Simulation summary

compound & symmetry & system & method & result & measured \\
\hline
tetragonal spinel copper chromite & - & - & HSE & largest atomic moment 2.43 μB; magnetisation 0.00 T; lead of parallel spins over the best other order -11 meV per magnetic atom & ordered moment 2.61 μB (for Cr, the total of its ferrimagnetic and antiferromagnetic components, at 2 K, by neutron diffraction, on a powder), saturation moment per atom 0.071 μB (tetragonal spinel (c/a < 1), approximate) \\
intermetallic MnFe3Al & #14 & - & r²SCAN & shear modulus 68 GPa; Young's modulus 173 GPa & - \\
half-Heusler LiMgSb & #216 & - & r2SCAN+rVV10 & shear modulus 10 GPa; Young's modulus 28 GPa & - \\
intermetallic Fe8Pt & #139 & (1 0 1) surface plane & r²SCAN & work function 4.06 eV & - \\
copper cobalt oxide (Cu2CoO4) & #227 & - & r²SCAN & shear modulus 65 GPa; Young's modulus 176 GPa & - \\
hexagonal lithium peroxide & - & - & r²SCAN & energy of formation -1.53 eV per atom & formation enthalpy -636 kJ/mol (298 K) \\
Fe2Co2Ge & R-3m & (0001) surface & r²SCAN & surface energy 2.15 J/m² & - \\
Co2P5O16 & #13 & - & PET-OMat corrected by r2SCAN+U, by classical dynamics at 300 K & linear thermal expansion at 300 K in dynamics under a potential corrected by DFT 6.8 10⁻⁶/K & - \\